First-principles data

Q: What does GGA-PBE give for tetragonal Nd$_2$FeO$_4$ (space group I4/mmm)?
A: The maximum local spin moment is 3.052 Bohr magnetons.

Q: What does r²SCAN give for Zn3InMnO6 (space group Cm)?
A: The maximum local spin moment is 3.610 Bohr magnetons.

In experiments on Ni (Fm-3m), the ordered moment is 0.6 μB (fcc, for Ni, 0 K, neutron diffraction).
Task: estimate the GGA-PBEsol result for cubic Ni (space group Fm$\bar{3}$m).
Answer: maximum local spin moment 0.591 Bohr magnetons

Q: What does GGA-PBE give for tetragonal La$_2$MnAlO$_6$ (space group P4/mmm) (at 8 GPa) (remark: doubtful)?
A: The maximum local spin moment is 2.779 Bohr magnetons.

Task: estimate the PBE+U result for Ba3Sr2Cr5O14 (space group P-3m1).
Answer: maximum local spin moment 2.860 Bohr magnetons

In the lab, unstrained CoF2 (rutile, P42/mnm) shows an ordered moment of 2.57 μB (powder, for Co, neutron diffraction).
Q: What does DFT-LDA give for rutile CoF$_2$ (+1.6% biaxial strain in the (001) plane, other dimensions held)?
A: The maximum local spin moment is 2.651 Bohr magnetons.

Task: estimate the PBE+U result for Eu2Y4Ag5Ga17 (space group C2/m).
Answer: maximum local spin moment 6.710 Bohr magnetons

Measurements on NiF2 (P42/mnm) find an ordered moment of 2 μB (rutile, for Ni).
Task: estimate the r2SCAN+rVV10 result for rutile NiF$_2$ (space group P4$_2$/mnm).
Answer: maximum local spin moment 1.739 Bohr magnetons

Q: What does r²SCAN give for monoclinic Co$_2$V$_4$O$_{13}$ (space group C2/m)?
A: The maximum local spin moment is 2.530 Bohr magnetons.

In experiments on unstrained CsMnI3 (P63/mmc), the ordered moment is 3.7 μB (powder, for Mn, neutron diffraction).
Task: estimate the GGA-PBE result for hexagonal CsMnI$_3$ (space group P6$_3$/mmc) (+3% biaxial strain in the (0001) plane, other dimensions held).
Answer: maximum local spin moment 4.233 Bohr magnetons, strain energy per atom 4.353 meV atom⁻¹ and mean biaxial stress (tension positive) 0.555 GPa

Q: What does GGA-PBE give for Sc5NiSb9 (space group P4/n)?
A: The maximum local spin moment is 0.000 Bohr magnetons.

In experiments on LiNi0.5Mn1.5O4 (P4332), the ordered moment is 2.8 μB (for Mn, at 5 K, by neutron diffraction, on a powder).
Task: estimate the GGA-PBE result for rhombohedral Li$_2$NiMn$_3$O$_8$ (space group R$\bar{3}$m) (remark: not the ground state).
Answer: maximum local spin moment 2.445 Bohr magnetons

Measurements on NiWO4 (P2/c) find an ordered moment of 2.25 μB (single crystal, for Ni, single-crystal neutron diffraction).
Task: estimate the PBEsol+U result for wolframite NiWO$_4$ (spins ferromagnetic).
Answer: maximum local spin moment 1.706 Bohr magnetons

Task: estimate the HSE result for 3C-BaRuO$_3$ (remark: doubtful).
Answer: maximum local spin moment 1.107 Bohr magnetons

Task: estimate the PBE+U result for Cd2InFeO5 (space group P63/mmc).
Answer: maximum local spin moment 4.320 Bohr magnetons

Task: estimate the GGA-PBE result for tetragonal Fe$_4$PbGe$_6$ (space group I$\bar{4}$2m).
Answer: maximum local spin moment 0.560 Bohr magnetons

Q: What does r²SCAN give for monoclinic Rb$_2$V$_2$O$_5$F$_2$ (space group C2/c)?
A: The maximum local spin moment is 0.000 Bohr magnetons.

Task: estimate the PBEsol+U result for CsRbMnF6 (space group F-43m).
Answer: maximum local spin moment 2.522 Bohr magnetons

Q: What does r²SCAN give for hexagonal RbFeAs$_3$O$_9$ (space group P$\bar{6}$c2)?
A: The maximum local spin moment is 3.720 Bohr magnetons.

Task: estimate the optB88-vdW result for monoclinic K$_2$CuF$_4$ (space group C2/m).
Answer: maximum local spin moment 0.695 Bohr magnetons

Task: estimate the PBE+U result for orthorhombic Ba$_4$FeTaO$_8$ (space group Cmmm).
Answer: maximum local spin moment 4.290 Bohr magnetons

Q: What does HSE03 give for a nanosheet of CrNbTe$_4$?
A: The maximum local spin moment is 3.229 Bohr magnetons.

Task: estimate the r²SCAN result for rhombohedral Ba$_3$MgMnO$_6$ (space group R$\bar{3}$c).
Answer: maximum local spin moment 2.920 Bohr magnetons

Q: What does PBE+U give for orthorhombic SrV$_3$O$_7$ (space group Pmmn)?
A: The maximum local spin moment is 1.070 Bohr magnetons.